Q: What does LDA give for LaScO3 (C2/m) (remark: doubtful)?
A: The mean electron mass is 2.42 m_e.

Task: estimate the PBEsol result for rocksalt MgS (remark: without LO-TO splitting).
Answer: top optical phonon 255 cm-1
In the lab, it shows a highest zone-centre phonon of 240 cm⁻¹ (infrared spectroscopy).

Q: What does LDA give for CoPtCu4 (R-3m)?
A: The density of states within about 0.2 eV of the Fermi level is 1.194 states/eV per atom, the spin polarisation near the Fermi level is -60.85 % and the largest spin moment on one atom is 1.353 μB.

Task: estimate the Stillinger-Weber (force field) result for Hg6S5Se (P3m1) (remark: without LO-TO splitting).
Answer: top optical phonon 347 cm-1

Task: estimate the RPBE result for Zn7MnAs4 (P-42m) (pressure: 1 GPa).
Answer: net moment 0.21 μB/atom

Task: estimate the rev-vdW-DF2 result for Ga2TeSe (P3m1).
Answer: shear modulus (Hill average) 16.47 GPa, Young's modulus (Hill average) 41.04 GPa, elastic constant C11 75.51 GPa, elastic constant C12 19.54 GPa and elastic constant C13 11.99 GPa

Q: What does LDA give for orthorhombic NiGe?
A: The energy of formation is -0.31 eV/atom.

Q: What does MACE-MPA-0+D3(BJ) (machine-learned potential) give for GaAlSe3 (Pmn21)?
A: The energy of formation is -0.58 eV/atom.

Q: What does PBE give for Ti2CoSi (F-43m)?
A: The volume is 13.6 Å³/atom.

Q: What does PBE give for InYAl2N4 (P-42m)?
A: The volume is 13.6 Å³/atom.

Task: estimate the PET-MAD-S 1.6 (machine-learned potential) result for HfGeSi (Fdd2).
Answer: lowest optical phonon at the zone centre (negative if imaginary) 106.4 cm⁻¹

Q: What does HSE06 give for Zn2SeS (P3m1)?
A: The calculated smallest direct gap is 2.614 eV.